Computed values

| Compound | Space group | System | Functional | Remark | Result | experimental value |
|---|---|---|---|---|---|---|
| W2Mo2SSe7 | Pm | +1.5% biaxial strain in the (001) plane | r2SCAN+D3(BJ) | - | effective mass of electrons 0.72 m0 | - |
| monoclinic CuLi2O2 | C2/c | - | DFT-LDA | - | cell volume per atom 9.7 Å³/atom | CuLi2O2 (Immm): volume = 9.80 Å³/atom (diffraction) |
| monoclinic InScY2N4 | C2/m | - | DFT-LDA | - | hole eff. mass (directional harmonic avg.) 0.655 m0 | - |
| SnGeO4 | P2/c | - | DFT (PBEsol) | - | lowest zone-center optical phonon frequency (negative if imaginary) 146.5 cm⁻¹; one-third of the trace of the high-frequency dielectric tensor 4.751; static refractive index n(0) averaged over directions 2.180 | - |
| trigonal CdGeSb2Te5 | P3m1 | (0001)-plane biaxial strain: -2% | rev-vdW-DF2 | - | relative change in the (0001) interplanar spacing 2.247 % | - |
| α-TeO2 | P41212 | - | DFT (r2SCAN) | - | cell volume per atom 14.9 Å³/atom | volume = 14.66 Å³/atom (diffraction) |
| SnPtSe4 | - | sheet, +2% biaxial strain in its plane | PET-MAD-S 1.6 (machine-learned potential) | without LO-TO splitting | ω_max(Γ) 219 cm⁻¹ | - |
| orthorhombic Ni3Pt4Fe3Mn2 | Amm2 | +3% [001] uniaxial strain, lateral dimensions fixed | DFT (PBE) | - | N(E) within ~0.4 eV of EF 1.001 states/eV per atom; spin polarization near the Fermi level -37.32 %; largest local spin magnetic moment μ_spin 3.446 μ_B; strain energy Es 10.12 meV/atom; uniaxial stress (tension positive) 7.724 GPa | - |
| Na2HgSiO4 | C2221 | - | MACE-MPA-0 (machine-learned potential) | - | lowest zone-center optical phonon frequency (negative if imaginary) 33.78 cm⁻¹ | - |
| hexagonal BiSn | P6_3/mmc | - | DFT (PBEsol) | - | N(E) within ~0.2 eV of EF 0.538 states/eV per atom | - |
| tetragonal NiSi3P4 | I-42m | at 2 gigapascals | DFT (r2SCAN) | - | calculated bandgap 0.45 eV | - |
| rock salt ScN | Fm-3m | - | DFT (PBEsol) | - | N(E) within ~0.2 eV of EF 0.029 states/eV per atom; VRH shear modulus G 169.3 GPa; modulus of elasticity (Hill average) 402.7 GPa; second-order elastic constant C11 437.6 GPa; second-order elastic constant C12 105.0 GPa; second-order elastic constant C44 171.4 GPa | - |
| NbVN2 | Pmm2 | -0.8% biaxial strain in the (001) plane | AM05 | - | N(E) within ~0.2 eV of EF 0.141 states/eV per atom | - |
| orthorhombic ordered Zr0.5Ti0.5Si2 | Amm2 | (100)-plane biaxial strain: -3.6% | DFT-LDA | - | N(E) within ~0.2 eV of EF 0.234 states/eV per atom; strain energy Es 35.79 meV/atom; mean in-plane stress (negative in compression) -11.09 GPa | - |
| 1T-HfS2 | P-3m1 | - | rSCAN | - | calculated Eg (direct) 1.844 eV | - |
| tetragonal TlInSe2 | I4/mcm | (001)-plane biaxial strain: +0.75% | revPBE+D3(BJ) | - | N(E) within ~0.2 eV of EF 0.273 states/eV per atom | - |